| Formula | Space group | Functional | Remark | Result | observed |
|---|---|---|---|---|---|
| GaIr$_{3}$Zr$_{2}$ | P6$_{3}$/mmc | r²SCAN | - | interband ε2 (0.5 eV) 80; interband ε2 (0.75 eV) 53; interband ε2 (1 eV) 35; interband ε2 (1.25 eV) 41; interband ε2 (1.5 eV) 38; interband ε2 (2 eV) 23 | - |
| Sr$_{2}$Sb$_{3}$ | P2$_{1}$/c | r²SCAN+rVV10 | - | mean Bader basin volume (Sr) 20.9 Å³; mean Bader basin volume (Sb) 41.3 Å³ | - |
| C$_{2}$H$_{6}$N$_{2}$O | P2$_{1}$/c | r²SCAN with spin–orbit coupling | - | valence spin splitting 0.00 meV; valence spin splitting coefficient α 0.00 eV Å; conduction spin splitting 0.00 meV; conduction spin splitting coefficient α 0.00 eV Å | - |
| palladseite (Pd$_{17}$Se$_{15}$) | - | r²SCAN | - | bulk modulus 109 GPa | - |
| Ca2Ge2Bi | Cmmm | r²SCAN+rVV10 | - | colour CIELAB (L*) 69; colour CIELAB (a*) -2; colour CIELAB (b*) -9; colour CIELAB (C*) 9 | - |
| Ni$_{9}$ScGe$_{2}$ | P4/mmm | r²SCAN | metallic, and in good metals electrons carry most of the heat | bulk over shear modulus 2.30; longitudinal sound speed 5.94 km/s; transverse sound speed 3.12 km/s; mean sound speed 3.49 km/s; Debye temperature 460 K; minimum lattice thermal conductivity 1.3 W/(m K) | - |
| NaSrCrF6 | P21/c | r²SCAN+U | - | volume 13.7 Å³/atom | volume 13.76 Å³/atom (diffraction) |
| TiRh5P | P4/mmm | r²SCAN | - | mean Bader basin volume (Ti) 8.9 Å³; mean Bader basin volume (Rh) 15.5 Å³; mean Bader basin volume (P) 11.4 Å³ | - |
| AlCo$_{2}$Pr$_{2}$ | C2/c | r²SCAN | - | elastic constant (C44) 23.4 GPa; elastic constant (C55) 26.7 GPa; elastic constant (C66) 26.6 GPa; elastic constant (C15) -6.8 GPa; elastic constant (C25) -5.1 GPa; elastic constant (C35) -3.2 GPa | - |
| Co2Fe3Nb(PO4)6 | R3 | r²SCAN+U shifted to the HSE06 gap | - | refractive index at 589 nm (across c) 1.85; refractive index at 589 nm (along c) 1.86 | - |
| KH$_{2}$SeI | Pmma | r²SCAN+rVV10 | - | quadrupole coupling size (H) 0.107 MHz; highest NQR line (H) 0.084 MHz; field gradient Vzz (Se) -46.2 ×10²¹ V/m²; field gradient's asymmetry (Se) 0.55; field gradient Vzz (I) -1.90 ×10²¹ V/m²; field gradient's asymmetry (I) 0.64 | - |
| βII-ZnLi$_{2}$SiO$_{4}$ | - | r²SCAN | - | hole mass (along a) 2.3 m_e; hole mass (along c) 6.5 m_e; hole mass (along b) 22 m_e | - |
| CaYPdAu | Amm2 | r²SCAN | - | shear modulus 25.4 GPa; Young's modulus 68.2 GPa; Poisson ratio 0.34; density 7.63 g/cm³; hydrostatic bulk modulus 70.4 GPa; universal anisotropy index 0.39 | - |
| InTl$_{2}$KCl$_{6}$ | R$\bar{3}$ | r²SCAN+rVV10 | - | volume 29.8 Å³/atom | - |
| Al$_{2}$Pd$_{5}$Ge | Pbam | r²SCAN | - | reflectance (450 nm) 48 %; reflectance (550 nm) 54 %; reflectance (633 nm) 56 %; reflectance (650 nm) 56 % | - |
| Mn$_{3}$Sc$_{2}$Si$_{5}$ | Ibam | r²SCAN | - | formation energy -0.51 eV/atom | - |